Computed values

| Formula | Space group | System | Method | Remark | Atomic volume [Å3/atom] | measured |
|---|---|---|---|---|---|---|
| Zr2WMoN4 (zirconium tungsten molybdenum nitride) | Cm | - | PET-OMAD-S (machine-learned potential) | - | 10.9 | - |
| BaCaHf2O6 (barium calcium hafnium oxide) | P4/mmm | P = 5 GPa | DFT (PBE) | - | 14.0 | - |
| Mg4SeTe3 | P3m1 | - | vdW-DF-cx | - | 32.2 | - |
| Sb5Ga2N7 | R3m | - | DFT (PBEsol) | - | 17.5 | - |
| Cd6SSe2Te3 | C2 | - | PET-OMAD-S (machine-learned potential) | - | 24.2 | - |
| intermetallic RhCo3Ni4Al8 | P4/mmm | under uniaxial strain of +1.2% in the [001] direction | PET-OMAD-S (machine-learned potential) | - | 11.8 | - |
| HgCdSeTe | R3m | - | PET-OMat-S (machine-learned potential) | - | 26.6 | - |
| Cs2RbNi2F7 | I4/mmm | - | PBE+U | - | 17.1 | - |
| rock-salt GeSe | Fm-3m | - | DFT (PBEsol) | - | 21.5 | GeSe (Pnma): volume 22.91 Å³/atom (diffraction) |
| SiWSe5 | I4mm | - | DFT (PBEsol) | - | 41.4 | - |
| ZnIn2Se4 | I-4 | - | r2SCAN meta-GGA | - | 27.5 | volume 26.60 Å³/atom (diffraction) |
| 3R-CuAlO2 | - | - | RPBE | - | 10.5 | volume 10.04 Å³/atom (diffraction) |
| β-ZrMo2O8 | - | under biaxial strain of +1.5% in the (010) plane | vdW-DF-cx | - | 13.2 | unstrained ZrMo2O8 (C2/c): volume 13.00 Å³/atom (diffraction) |
| BaSrTi2O6 (barium strontium titanium oxide) | I4mm | - | DFT (PBEsol) | - | 12.2 | - |
| Mn6IrFeN2 (manganese iridium iron nitride) | Fm-3m | - | DFT (PBE) | - | 10.5 | - |
| CdZnS2 (cadmium zinc sulfide) | Pmn21 | - | DFT (PBE) | - | 23.0 | - |
| intermetallic MgAgCu | Imma | - | EAM (force field) | - | 17.5 | - |
| Cd2SeTe | R3m | under biaxial strain of +1.5% in the (0001) plane | DFT (PBE) | - | 33.5 | - |
| monoclinic HfO2 | P21/c | - | PET-OMat-S (machine-learned potential) | - | 11.7 | volume 11.53 Å³/atom (diffraction) |
| TaVMoO8 | P1 | P1 order with 100% unlike pairs | r2SCAN meta-GGA | - | 13.4 | - |
| intermetallic Ru3Ni | Immm | P = 3 GPa | SevenNet-l3i5 (machine-learned potential) | doubtful: it relaxed to a cell whose proportions differ from the given one's by over 8% | 13.0 | - |
| Zr2CO | P4/mmm | - | r2SCAN meta-GGA | - | 12.5 | - |
| ScHO2 | P63/mmc | - | rev-vdW-DF2 | - | 10.1 | - |
| simple cubic Bi | - | - | DFT-LDA | - | 33.1 | Bi (R-3m): volume 35.07 Å³/atom (78 K, diffraction) |